Li2LuCl5 (I4/m, no. 87), (100) surface plane, 12.1 Å film by HSE06@PBE -> ionization energy 8.29 eV
Zr2Nb3CN4 (Immm, no. 71) by SevenNet-0 (machine-learned potential) -> formation energy -1.13 eV/atom
WGeSi (Cmcm), (110) surface, 12.1 Å film by r²SCAN+rVV10 -> work function 4.70 eV
Li2CdGeO4 (Pmn21, no. 31) by DFT-PBEsol -> lattice constant a 6.612 Å, lattice constant b 5.473 Å, lattice constant c 5.147 Å, density 4.688 g/cm³, mean distance to the nearest neighbour 1.865 Å, mean distance from Ge to its 4 nearest neighbours 1.772 Å; vs measured: a = 6.64, b = 5.47, c = 5.13 Å (diffraction, on the paper's own axes)
ordered BeTe0.75Se0.25 (P-43m, no. 215), As_Te, 1 in 12 by DFT (LDA) -> theoretical widest gap near the Fermi level 1.745 eV, theoretical gap between filled and empty levels 0.000 eV
ferroelectric lithium tantalate by HSEsol -> theoretical band gap 5.19 eV; vs measured: band gap 4.7 eV
InP (indium phosphide) (P4/nmm, no. 129), atomically thin sheet, 2 layers by PBE+D3(BJ) -> cleavage energy 0.87 J/m2
NiBi2 (C2/m), (001) surface, 10.9 Å film by DFT-PBE -> density of states within about 0.2 eV of the Fermi level 0.517 states/eV per atom
TiNbN2 (P3m1, no. 156), (11-20) surface plane, 8.0 Å film by DFT-PBE -> mean distance to the nearest neighbour 1.955 Å, distance between the film's outermost nuclei 6.604 Å, shortest distance between two atoms 1.895 Å
WMoSi4 (C2/m), (100) surface, 12.2 Å film by RPBE -> work function 4.30 eV
W2MoSi6 (Fmmm, no. 69) by DFT-PBEsol (remark: without LO-TO splitting) -> highest zone-center phonon frequency 444 cm-1
Co3B (tricobalt boride) (Pnma, no. 62), (100) surface plane, 7.6 Å film by DFT-PBEsol -> mean distance to the nearest neighbour 1.984 Å, distance between the film's outermost nuclei 6.931 Å, shortest distance between two atoms 1.886 Å